TiSiO4 (Cmmm) by SCAN → computed direct band gap 1.447 eV
Ag1 Au6 Nb1 (C2/m, no. 12) by r²SCAN → minimum distance from Ag to its nearest neighbors 2.897 Å, maximum first-shell bond length around silver 2.989 Å
Fe1 Pd3 Pt4 (P4/mmm, no. 123) by r²SCAN → density 16.20 g/cc, mean nearest-neighbour (NN) spacing 2.709 Å, unit-cell parameter a 2.745 Å, c 15.72 Å, average Pd-site bond length (12 nearest neighbors) 2.782 Å
Al1 Au1 Ti1 (P63/mmc, no. 194), (10-10) biaxial strain, ε = -0.75% by GGA-PBEsol → average DOS within approximately ±0.2 eV of the Fermi level 0.889 states/eV per atom, strain energy 1.333 meV/atom, average in-plane stress (tensile positive) -1.889 GPa
O12 Os1 P6 (R-3, no. 148) by HSE06+D3(BJ) → maximum local spin moment 2.236 Bohr magnetons
Hf (hafnium metal) (Im-3m, no. 229) by GGA-PBEsol (remark: doubtful: the cell is unstable against strain in DFT) → stiffness matrix element C11 83.58 GPa, stiffness matrix element C12 119.6 GPa, stiffness matrix element C44 52.06 GPa
Fe2 Ni4 Pd1 Pt1 (P4/mmm, no. 123) by HSE03 → computed bandgap energy 0.0 eV
CrOF2 (C2/c) by PET-OMat-S (machine-learned potential) → V/N 13 A^3/atom
As1 Be1 P1 Sn1 (Cc, no. 9) by vdW-DF2 → computed direct band gap 0.755 eV
F6 Na1 Rh1 (R-3, no. 148), (0001) biaxial strain, ε = -0.5% by HSE → magnetization M 0.2 μB per atom
SrZnSi (Pnma) by MACE-MPA-0 (machine-learned potential) → formation energy per atom -0.4 eV/atom
InAl3As4 (Fmm2) by PET-OMat-S+D3(BJ) (machine-learned potential) → V/N 24 A^3/atom
As1 Br2 Cl1 Sr3 (P4/mmm, no. 123), (001) biaxial strain, ε = -1% by HSE → εzz (z normal to the (001) plane) 0.254 %
Hf5Al2N3 (R-3m), +1% uniaxial strain along [11-20] by r²SCAN → c 50.70 Å, density 11.03 g/cc, mean nearest-neighbour (NN) spacing 2.376 Å, minimum distance from Hf to its nearest neighbors 2.229 Å, maximum first-shell bond length around hafnium 2.289 Å, average transverse strain -0.224 %
MgGeO3 (magnesium metagermanate) (P21/m, no. 11) by rev-vdW-DF2 → effective mass of electrons 0.37 m_0
Co5 Ni5 Pd2 (C2/m, no. 12), (010) biaxial strain, ε = -1% by GGA-PBEsol → magnetization M 1.0 μB per atom
Au1 Pt1 Ti1 (I4mm, no. 107) by SevenNet-0 (machine-learned potential) → stiffness matrix element C44 44.17 GPa, Poisson's ratio from the Hill-averaged bulk and shear moduli 0.425
Co2InAg3Al4 (Amm2) by r2SCAN+rVV10 → average DOS within approximately ±0.2 eV of the Fermi level 0.267 states/eV per atom, spin polarization around the Fermi energy 2.54 %, maximum local spin moment 0.776 Bohr magnetons
LuGa2Al2 (I4/mmm) by SevenNet-l3i5 (machine-learned potential) → V/N 19 A^3/atom
Ba6 O8 Sn1 (Fm-3m, no. 225), (001) biaxial strain, ε = +1.5% by rigid-ion Morse (force field) → strain energy 3.677 meV/atom, average in-plane stress (tensile positive) 1.815 GPa
Cu5 Ni1 Ru2 (C2/m, no. 12), P = 5 GPa by r²SCAN → V/N 12 A^3/atom
S1 Se3 Zr2 (Pmm2, no. 25) by rVV10 → formation energy per atom -1.2 eV/atom
Ni3 Pt1 Si2 (P-6m2, no. 187) by GGA-PBEsol → formation energy per atom -0.5 eV/atom
Co1 Cu1 W1 (I4mm, no. 107) by GGA-PBEsol → computed bandgap energy 0.0 eV
Cd1 F4 H2 (C2/m, no. 12) by PET-OMAD-S (machine-learned potential) → V/N 11 A^3/atom
half-Heusler ErPdSb by PBEsol+SOC → computed bandgap energy 0.0 eV [experiment: band gap = 0.28 eV (polycrystal, Arrhenius slope of high-temperature resistivity)]
Al1 Au1 Se4 Si1 (I-4, no. 82) by MACE-MPA-0 (machine-learned potential) → bulk modulus 38 GPa
Ni7 Pd2 (P-62m, no. 189) by LDA (remark: doubtful: it includes the strain energy of another functional's geometry) → formation energy per atom 0.1 eV/atom
Cs2AuRhF6 (Fm-3m) by PBEsol+DMFT → largest long-lived d-shell local moment in the paramagnetic state 0.000 Bohr magnetons, maximum equal-time d-shell moment 0.817 Bohr magnetons
Al2 Ir3 Mo1 (P4/mmm, no. 123) by LDA → average DOS within approximately ±0.2 eV of the Fermi level 0.282 states/eV per atom
Ge1 Mg1 S2 (P4/mmm, no. 123) by LAK → V/N 19 A^3/atom
Ba2ScBiO2Te3 (Cm) by r²SCAN → unit-cell parameter a 14.45 Å, cell parameter along the b axis 4.315 Å, c 9.889 Å, density 5.996 g/cc, mean nearest-neighbour (NN) spacing 2.478 Å, angle between the a and c axes of the conventional cell 122.1 degrees